{"compound": "Cl3F", "space_group": "Cmc21", "method": "LDA", "volume [Å³ per atom]": 19}
{"compound": "Nb3C2", "space_group": "P4/mbm", "method": "HSE06", "density of states within about 0.2 eV of the Fermi energy [states/eV per atom]": 0.343, "Voigt–Reuss–Hill shear modulus [GPa]": 159.6, "E_VRH [GPa]": 403.9, "c11 [GPa]": 505.6, "c12 [GPa]": 192.2, "c13 [GPa]": 176.1}
{"compound": "Sn2Pb2SSe3", "space_group": "P3m1", "method": "SOGGA11", "hole conductivity effective mass (directional harmonic mean) [mₑ]": 0.207}
{"compound": "ordered Ta0.5Nb0.5CoAg2", "space_group": "P-4m2", "method": "r2SCAN", "volume [Å³ per atom]": 15}
{"compound": "Ni3Mn3Ga2", "space_group": "Pmmm", "system": "in the unit cell of Ni3Zn3Ga2", "method": "PBEsol", "magnetic moment [μB per atom]": 1.3}
{"compound": "HfPdSi", "space_group": "Pnma", "system": "(001) plane strained biaxially by +3%", "experiment": "HfPdSi (Pnma): a = 6.57, b = 3.874, c = 7.565 Å (diffraction, on the paper's own axes)", "method": "r2SCAN", "a-axis lattice constant [Å]": 6.760, "unit-cell edge length b [Å]": 3.986, "lattice parameter c [Å]": 7.403, "mass density [g/cc]": 10.42, "average distance from each atom to its closest neighbor [Å]": 2.571, "min. Pd–1NN distance [Å]": 2.478}
{"compound": "Mn2Pt3Pd3", "space_group": "P1", "method": "MS-PBEl", "remark": "doubtful: it includes the strain energy of another functional's geometry", "E_form [eV/atom]": -0.3}
{"compound": "HfTaGe", "space_group": "I4/mmm", "method": "LDA", "density of states within about 0.2 eV of the Fermi energy [states/eV per atom]": 0.475}